{"compound": "tetragonal Fe3B", "space_group": "No. 121", "method": "GGA-PBEsol", "cell length a [Å]": 8.429, "lattice constant c [Å]": 4.144, "D_calc [g/cm3]": 8.046, "mean nearest-neighbour (NN) spacing [Å]": 2.110, "shortest Fe–neighbor distance in the first coordination shell [Å]": 2.093, "maximum first-shell bond length around iron [Å]": 2.749, "experimental value": "Fe3B (tetragonal, I-4): density = 7.3 g/cm³ (theoretical density)"}
{"compound": "AuCu2Li", "space_group": "I-4m2", "system": "+1.6% biaxial strain in the (110) plane", "method": "LAK", "mean density of states in a window of roughly ±0.2 eV centred on E_F [states/eV per atom]": 0.251, "average Fermi velocity [10⁵ m/s]": 10.37}
{"compound": "LaNiO6Br", "space_group": "P312", "method": "HSE", "remark": "not the ground state; doubtful: two programs disagree under PBEsol", "net magnetic moment μ [μ_B/atom]": 0.22}
{"compound": "triclinic PCl2", "space_group": "No. 2", "method": "optB86b-vdW", "m_e* [m_e]": 1.23}
{"compound": "tetragonal MgSn2O3", "space_group": "No. 99", "method": "LDA", "hole conductivity effective mass (directional harmonic mean) [m_e]": 0.897}
{"compound": "orthorhombic PbCl2", "method": "evGW@r2SCAN", "calculated lowest direct band-gap energy E_dir [eV]": 5.918, "experimental value": "band gap = 4.88 eV (orthorhombic, 298 K)"}
{"compound": "tetragonal Sc3Au2Hg", "space_group": "No. 123", "method": "HSE", "calculated band gap E_g [eV]": 0.00}
{"compound": "tetragonal CrIr2Ni", "space_group": "No. 119", "method": "PBEsol+DMFT", "maximum long-time d-shell magnetic moment in the paramagnetic phase [Bohr magnetons]": 1.208, "maximum instantaneous local moment of a d shell [Bohr magnetons]": 2.352, "quasi-particle mass in units of the bare band mass": 1.774}
{"compound": "tetragonal Mg3Lu4Al", "space_group": "No. 123", "method": "r²SCAN", "elastic stiffness constant C33 [GPa]": 68.19, "elastic stiffness constant C44 [GPa]": 62.75, "Poisson's ratio (Voigt–Reuss–Hill average)": 0.233, "polycrystalline P-wave velocity [km s⁻¹]": 3.821, "aggregate shear-wave velocity V_S [km s⁻¹]": 2.254, "Debye temperature derived from elastic moduli [K]": 256.0}
{"compound": "hexagonal Fe6InGaB", "space_group": "No. 174", "system": "spins ferromagnetic", "method": "HISS", "net magnetic moment μ [μ_B/atom]": 1.80}
{"compound": "hexagonal Mg2AgAl", "space_group": "No. 194", "method": "EAM (force field)", "remark": "without LO-TO splitting", "highest phonon wavenumber at q = 0 (without LO–TO splitting) [cm-1]": 291}
{"compound": "hexagonal TiMnIr6", "space_group": "No. 187", "method": "rev-vdW-DF2", "net magnetic moment μ [μ_B/atom]": 0.16}
{"compound": "rhombohedral Cs5AuAsP", "space_group": "No. 166", "system": "R-3m order with 100% unlike pairs", "method": "SevenNet-0 (machine-learned potential)", "V/N [Å3/atom]": 41.6}
{"compound": "tarbuttite (HZn2PO5)", "method": "SevenNet-0 (machine-learned potential)", "V/N [Å3/atom]": 11.3, "experimental value": "volume = 10.82 Å³/atom (diffraction)"}
{"compound": "yuanjiangite (AuSn)", "method": "r²SCAN", "V/N [Å3/atom]": 23.0, "experimental value": "volume = 22.35 Å³/atom (diffraction)"}
{"compound": "tetragonal Mn4Co3Ni", "space_group": "No. 123", "method": "PBEsol+SOC", "net magnetic moment μ [μ_B/atom]": 2.07}
{"compound": "tetragonal ordered LaNiSn0.5Si0.5P", "space_group": "No. 99", "method": "GGA-PBEsol", "mean density of states in a window of roughly ±0.2 eV centred on E_F [states/eV per atom]": 0.613, "modulus of rigidity (Hill average) [GPa]": 35.96, "aggregate Young's modulus Y (VRH) [GPa]": 94.52, "elastic stiffness constant C11 [GPa]": 138.4, "elastic stiffness constant C12 [GPa]": 72.39, "elastic stiffness constant C13 [GPa]": 54.61}
{"compound": "UAu2Si2", "space_group": "P4/nmm", "method": "GGA-PBEsol", "remark": "not the ground state", "mean density of states in a window of roughly ±0.2 eV centred on E_F [states/eV per atom]": 1.685, "spin polarisation near the Fermi level [%]": 81.48, "largest local spin magnetic moment μ_spin [Bohr magnetons]": 2.328, "experimental value": "UAu2Si2 (I4/mmm): ordered moment = 0.9 μB (for U, give or take 0.1, in an up-up-down pattern of equal moments, at 2 K, by neutron diffraction and magnetisation, on a single crystal)"}
{"compound": "monoclinic ordered NaBa0.5Sr0.5BO3", "space_group": "No. 8", "system": "+2% biaxial strain in the (100) plane, other dimensions held", "method": "HSE", "remark": "doubtful", "hole conductivity effective mass (directional harmonic mean) [m_e]": 2.371}
{"compound": "cubic YB12", "space_group": "No. 225", "system": "on the lattice of UB12", "method": "HSE", "mean density of states in a window of roughly ±0.4 eV centred on E_F [states/eV per atom]": 0.064}
{"compound": "orthorhombic Ba2CdP2", "space_group": "No. 36", "system": "on the lattice of Ba2MgP2", "method": "HSE", "calculated lowest direct band-gap energy E_dir [eV]": 1.404}
{"compound": "tetragonal TaCu2Al5", "space_group": "No. 139", "system": "at 6 GPa", "method": "GGA-PBEsol", "mean density of states in a window of roughly ±0.2 eV centred on E_F [states/eV per atom]": 0.366, "modulus of rigidity (Hill average) [GPa]": 55.53, "aggregate Young's modulus Y (VRH) [GPa]": 148.8, "elastic stiffness constant C11 [GPa]": 240.2, "elastic stiffness constant C12 [GPa]": 90.81, "elastic stiffness constant C13 [GPa]": 147.6}
{"compound": "NiWO4", "space_group": "P2/c", "system": "at 8 GPa", "method": "HSE", "net magnetic moment μ [μ_B/atom]": 0.33}
{"compound": "orthorhombic Ir2Co3PtAl2", "space_group": "No. 47", "system": "-1% biaxial strain in the (001) plane", "method": "GGA-PBEsol", "net magnetic moment μ [μ_B/atom]": 0.59}